At the HSE06 level, Mo₃Al₅ (space group No. 42) (at the lattice parameters of Ti₃Al₅) shows a theoretical E_g of 0.0 eV.
According to r2SCAN, Cd₂Zn₂SeTe₃ (space group No. 156) has a harmonic mean of the directional hole effective masses of 0.263 m_0.
According to HSEsol, SrZrSi₂O₇ (space group No. 5) (-1% (001) biaxial strain) has a theoretical min. direct gap of 6.635 eV.
At the r2SCAN level, La₂Mn₂O₃Te₂ (space group No. 139) (remark: without LO-TO splitting) shows a highest-frequency Γ mode without LO–TO splitting of 434 cm⁻¹.
According to PET-OMat-S (machine-learned potential), AgGaC4N4 (space group P-43m) has a V/N of 24 Å^3/atom.
According to r2SCAN, La₅YSc₂O₁₂ (space group No. 1) has an average electron effective mass of 0.71 m_0.
According to HSE06, VRuIr₂O₈ (space group No. 71) has a spin polarization near the Fermi level of 88.04 %, a maximum phonon frequency at Γ (simulation cell) of 764.1 cm⁻¹ and a largest on-site spin moment of 1.115 μ_B.
At the HSE06+D3(BJ) level, GeBiTe2Se (space group C2) (+0.5% biaxial strain in the (001) plane) shows a theoretical E_g of 0.4 eV.
At the HSE06 level, BaMgAg (space group No. 129) shows a V/N of 33 Å^3/atom.
According to PBEsol, Ba₄RhAsBrCl (space group No. 10) (ε_[010] = +1%, uniaxial) has a theoretical E_g of 0.8 eV.
According to Stillinger-Weber (force field), CdHg₅Te₆ (space group No. 156) (ε_[0001] = +0.8%, uniaxial) has a lowest ω_opt(Γ) (< 0 if imaginary) of 19.00 cm⁻¹.
At the evGW@r2SCAN level, GaBP₂ (space group No. 115) (ε_[100] = -1.6%, uniaxial) shows a theoretical E_g of 1.3 eV.
According to PBEsol, ScAgTe2 (space group P3m1) has a theoretical E_g of 0.4 eV.
At the PET-OMat-S+D3(BJ) (machine-learned potential) level, TlCl2Br (space group Cm) shows a V/N of 30 Å^3/atom.
According to vdW-DF2, ScZr2 (space group I4/mmm) (remark: doubtful) has a mean Fermi velocity ⟨v_F⟩ of 2.345 10⁵ m/s.
According to GFN1-xTB (tight binding), Ag₄ICl₃ (space group No. 221) (remark: doubtful: the cell and its end members may not have kept one structure) has an excess enthalpy over a mechanical mixture of Fm3̄m AgCl and Fm3̄m AgI of -8.587 meV atom⁻¹.
At the HSE06 level, Ni₂PtPd (space group No. 123) (remark: without LO-TO splitting) shows a highest-frequency Γ mode without LO–TO splitting of 236 cm⁻¹.
At the r2SCAN+D3(BJ) level, BiSbAlS₄Br (space group No. 8) (ε_biax = -2.4% in the (001) plane, all other strains zero) shows a mean nearest-neighbour (NN) spacing of 2.531 Å, a d_min(Al–first shell) of 2.389 Å and a maximum distance from Al to its first-shell neighbors of 2.453 Å.
According to SCAN+rVV10, open-framework Si (Si24) (-1% (010) biaxial strain) has a theoretical min. direct gap of 0.769 eV. As measured, unstrained Si (Cmcm) has a smallest direct gap of 1.51 eV (single crystal, optical absorption).
At the PBEsol+SOC level, BaCa₂Zn₂ (space group No. 65) shows a DOS within ~0.2 eV of E_F of 0.977 states/eV per atom.
At the RPA@r2SCAN level, infinite-layer SrCuO₂ (space group No. 123) shows a ΔE_f of -1.9 eV/atom.
At the PET-OMat-S (machine-learned potential) level, MnFeIn₂ (space group No. 225) (remark: doubtful: the cell is unstable against strain in DFT) shows a second-order elastic constant C11 of 57.29 GPa, a second-order elastic constant C12 of 83.12 GPa and a second-order elastic constant C44 of 48.32 GPa.
According to GLLB-SC, zinc-blende CdTe (space group No. 216) (-1% (111) biaxial strain) has a theoretical min. direct gap of 1.331 eV. Measurements on unstrained CdTe (zinc blende, F-43m) find a band gap of 1.47 eV (298 K).
According to DD-RSH-CAM, BeHgS2 (space group I-42d) has a theoretical E_g of 2.7 eV.
At the r2SCAN+D3(BJ)-ATM level, K3Ta2SbO9 (space group P-3m1) (remark: without LO-TO splitting) shows a highest-frequency Γ mode without LO–TO splitting of 914 cm⁻¹.
According to WC, CsHS₃ (space group No. 4) has a V/N of 27 Å^3/atom.
According to PBEsol, AgZnGa₆ (space group No. 123) has a theoretical E_g of 0.0 eV.
At the SCAN+rVV10 level, SnSi₃ (space group No. 160) (remark: doubtful: it includes the strain energy of another functional's geometry) shows a ΔE_f of 0.2 eV/atom.
According to PBEsol, PtRuCuAl (space group No. 131) (at the lattice parameters of PtAgCuAl) has a DOS within ~0.2 eV of E_F of 1.255 states/eV per atom.
At the PET-OMAD-S (machine-learned potential) level, Lu₂AuCuGe₂ (space group No. 156) shows a second-order elastic constant C44 of 62.04 GPa, a ν (Hill average) of 0.282, a polycrystalline P-wave velocity of 3.859 km s⁻¹, a S-wave velocity of the polycrystalline material of 2.128 km s⁻¹ and a Debye temperature Θ_D from the average sound velocity of 267.0 K.
According to PBEsol, NbNiCo₄ (space group No. 216) has a bulk elastic modulus of 234 GPa.
At the vdW-DF3-opt2 level, BaAgI₂Br (space group No. 5) shows a theoretical E_g of 2.6 eV.